{"compound": "Bi2GeTe4", "space_group": "#160", "system": "2D slab, thickness 1 layer", "method": "HSE06", "remark": "doubtful", "electron affinity [eV]": 5.03}
{"compound": "In2NSb", "space_group": "#115", "system": "sulfur dopant on a nitrogen site, 1 of 8 replaced", "method": "PBEsol", "density of states within about 0.4 eV of the Fermi level [states/eV per atom]": 0.371}
{"compound": "BaN2", "space_group": "C2/c", "system": "(010) surface, 6.5 Å film", "method": "r2SCAN", "work function [eV]": 1.82}
{"compound": "IrPt (10-10) surface", "space_group": "#166", "system": "t_film = 5.5 Å", "method": "LDA", "mean distance to the nearest neighbour [Å]": 2.608, "distance between the film's outermost nuclei [Å]": 4.534, "shortest distance between two atoms [Å]": 2.581}
{"compound": "rock-salt MgSe", "space_group": "Fm-3m", "system": "(001) surface, 10.9 Å film", "method": "r2SCAN", "mean distance to the nearest neighbour [Å]": 2.671, "distance between the film's outermost nuclei [Å]": 8.402, "shortest distance between two atoms [Å]": 2.615}
{"compound": "Sn3PtSe7S", "space_group": "Cm", "method": "r2SCAN", "remark": "doubtful: it includes the strain energy of another functional's geometry", "formation energy [eV/atom]": -0.45}
{"compound": "Al9Ir2 (001) surface", "space_group": "#14", "system": "t_film = 4.4 Å", "method": "r2SCAN", "remark": "doubtful: it includes the strain energy of another functional's geometry", "surface energy [J/m2]": 1.70}
{"compound": "In4S5Se", "space_group": "#5", "method": "PBE", "volume [Å³/atom]": 23.5}
{"compound": "NNbO (110) surface", "space_group": "#109", "system": "t_film = 8.4 Å", "method": "PBE", "surface energy [J/m2]": 1.18}
{"compound": "1T-HfS2", "space_group": "P-3m1", "system": "sheet, 3 layers", "method": "r2SCAN+D3(BJ)", "electron affinity [eV]": 5.12}
{"compound": "O2SSc2", "space_group": "#139", "method": "PBEsol", "volume [Å³/atom]": 13.8, "experiment": "O2SSc2 (P63/mmc): volume = 13.43 Å³/atom (diffraction)"}
{"compound": "SiGe2N4", "space_group": "P21/m", "method": "PBEsol", "remark": "doubtful", "formation energy [eV/atom]": -0.48}